Computed values

| Compound | Symmetry | Method | Volume per atom [Å³/atom] | measured |
|---|---|---|---|---|
| rhombohedral Al6MoO12 | R-3, rhombohedral | DFT (r2SCAN) | 9.0 | - |
| PbPdF4 | I4/mcm | optB86b-vdW | 15.8 | - |
| orthorhombic Sr2BiVO6 | Cmc21, orthorhombic | r2SCAN+U | 16.5 | - |
| stishovite (SiO2) | P42/mnm | DFT (r2SCAN) | 7.8 | volume = 7.77 Å³/atom (diffraction) |
| monoclinic Y2MoO6 | - | r2SCAN+U+rVV10 | 12.6 | volume = 12.70 Å³/atom (diffraction) |
| Rb2TeO3 | C2/m | r2SCAN+rVV10 | 22.6 | volume = 22.73 Å³/atom (diffraction) |
| β-MnB | - | DFT (r2SCAN) | 8.3 | volume = 8.58 Å³/atom (diffraction) |
| Pd8GeTe2 | R3c | DFT (r2SCAN) | 16.4 | - |